Computed values

Q: What does GW (G0W0 from r2SCAN) give for glaserite-type V2LuK3O8?
A: The calculated minimum direct band gap is 6.12 eV, the Z(VBM) is 0.75, the Z factor at the conduction band edge is 0.76, the calculated Eg (with SOC) is 5.98 eV and the calculated smallest same-k valence-to-conduction gap with SOC is 6.05 eV.

Q: What does HSE06 hybrid DFT give for elpasolite CeLiCs2Cl6?
A: The calculated minimum direct band gap is 4.83 eV.

Task: estimate the HSE06 hybrid DFT result for Ti3SBr6Cl (space group P3m1).
Answer: calculated minimum direct band gap 2.33 eV

Q: What does r2SCAN+U give for ZrFeF6 (space group P-1)?
A: The calculated minimum direct band gap is 3.24 eV.

Task: estimate the r2SCAN+U result for VRbCs2F6 (space group R-3m).
Answer: calculated minimum direct band gap 1.90 eV

Q: What does HSE06 hybrid DFT give for gamma-PdCl2 (space group P21/c)?
A: The calculated minimum direct band gap is 2.46 eV and the calculated Eg (with SOC) is 2.08 eV.

Q: What does HSE06 hybrid DFT give for TaK2RbTe4 (space group I-42m)?
A: The calculated minimum direct band gap is 1.86 eV, the calculated Eg (with SOC) is 1.71 eV and the calculated smallest same-k valence-to-conduction gap with SOC is 1.71 eV.

Q: What does HSE06 hybrid DFT give for C11H13Cl2N3OPt (space group P-1)?
A: The calculated minimum direct band gap is 3.42 eV, the calculated Eg (with SOC) is 3.14 eV and the calculated smallest same-k valence-to-conduction gap with SOC is 3.16 eV.

Task: estimate the GW (G0W0 from HSE06) result for SnGeTe2 (space group R3m).
Answer: calculated minimum direct band gap 1.35 eV, Z(VBM) 0.78 and Z factor at the conduction band edge 0.79

Task: estimate the HSE06 hybrid DFT result for CoMnAsO6 (space group C2/c).
Answer: calculated minimum direct band gap 2.16 eV

Q: What does HSE06 hybrid DFT give for RuCoNaCl6 (space group C2)?
A: The calculated minimum direct band gap is 2.05 eV.

Task: estimate the HSE06 hybrid DFT result for cubic perovskite CaKCl3.
Answer: calculated minimum direct band gap 6.44 eV and calculated Eg (with SOC) 6.12 eV

Q: What does HSE06 hybrid DFT give for Tl3LaPu2S6 (space group C2/m)?
A: The calculated minimum direct band gap is 2.70 eV.

Task: estimate the HSE06 hybrid DFT result for Bi3O4Br (space group Pnna).
Answer: calculated minimum direct band gap 3.59 eV, calculated Eg (with SOC) 3.32 eV and calculated smallest same-k valence-to-conduction gap with SOC 3.32 eV

Q: What does HSE06 hybrid DFT give for Fe2B2O5 (space group P-1)?
A: The calculated minimum direct band gap is 3.62 eV.
When it is measured, the band gap is 3.6 eV (absorption edge from diffuse reflectance).

Task: estimate the r2SCAN+rVV10 result for Cd2TeS (space group P3m1).
Answer: calculated minimum direct band gap 0.45 eV and calculated Eg (with SOC) 0.19 eV

Task: estimate the HSE06 hybrid DFT result for Mo2Ba3O9 (space group R-3c).
Answer: calculated minimum direct band gap 4.27 eV and calculated Eg (with SOC) 4.21 eV

Task: estimate the GW (G0W0 from r2SCAN) result for AlAsO4 (space group P3121).
Answer: calculated minimum direct band gap 8.08 eV, Z(VBM) 0.80, Z factor at the conduction band edge 0.86, calculated Eg (with SOC) 8.01 eV and calculated smallest same-k valence-to-conduction gap with SOC 8.08 eV

Task: estimate the HSE06 hybrid DFT result for InMnLiCl6 (space group P4_2nm).
Answer: calculated minimum direct band gap 4.03 eV

Task: estimate the HSE06 hybrid DFT result for ZnBaP (space group C2/m).
Answer: calculated minimum direct band gap 0.52 eV, calculated Eg (with SOC) 0.07 eV and calculated smallest same-k valence-to-conduction gap with SOC 0.52 eV

Q: What does r2SCAN+U give for YNiNpO6 (space group P-31c)?
A: The calculated minimum direct band gap is 1.21 eV and the calculated Eg (with SOC) is 0.94 eV.

Task: estimate the HSE06 hybrid DFT result for W2TeS3 (space group P-6m2).
Answer: calculated minimum direct band gap 0.69 eV, calculated Eg (with SOC) 0.24 eV and calculated smallest same-k valence-to-conduction gap with SOC 0.44 eV

Task: estimate the GW (G0W0 from r2SCAN) result for tilasite (CaMgAsO4F).
Answer: calculated minimum direct band gap 7.78 eV, Z(VBM) 0.80, Z factor at the conduction band edge 0.85, calculated Eg (with SOC) 7.79 eV and calculated smallest same-k valence-to-conduction gap with SOC 7.79 eV

Q: What does HSE06 hybrid DFT give for Bi2GeSe4 (space group R-3m)?
A: The calculated minimum direct band gap is 0.86 eV, the calculated Eg (with SOC) is 0.32 eV and the calculated smallest same-k valence-to-conduction gap with SOC is 0.32 eV.

Q: What does HSE06 hybrid DFT give for Ba2GeSe4 (space group Ama2)?
A: The calculated minimum direct band gap is 2.91 eV, the calculated Eg (with SOC) is 2.60 eV and the calculated smallest same-k valence-to-conduction gap with SOC is 2.88 eV.

Task: estimate the r2SCAN meta-GGA result for BaTl2P4O12 (space group I-4).
Answer: calculated minimum direct band gap 5.19 eV and calculated Eg (with SOC) 4.47 eV

Task: estimate the GW (G0W0 from r2SCAN) result for tetragonal WBaO4.
Answer: calculated minimum direct band gap 7.42 eV, Z(VBM) 0.77, Z factor at the conduction band edge 0.82, calculated Eg (with SOC) 7.29 eV and calculated smallest same-k valence-to-conduction gap with SOC 7.37 eV

Task: estimate the HSE06 hybrid DFT result for MnSO4 (space group Pmn2_1).
Answer: calculated minimum direct band gap 6.36 eV

Task: estimate the r2SCAN meta-GGA result for Zn2MgBaF8 (space group P-1).
Answer: calculated minimum direct band gap 5.49 eV

Q: What does r2SCAN+U+rVV10 give for VK3Br6 (space group R-3c)?
A: The calculated minimum direct band gap is 1.63 eV.

Task: estimate the HSE06 hybrid DFT result for Zn2LiRbO3 (space group P4_2/mnm).
Answer: calculated minimum direct band gap 3.65 eV and calculated Eg (with SOC) 3.65 eV

Task: estimate the HSE06 hybrid DFT result for Na2Ga2TeSe3 (space group C2).
Answer: calculated minimum direct band gap 2.69 eV, calculated Eg (with SOC) 2.60 eV and calculated smallest same-k valence-to-conduction gap with SOC 2.60 eV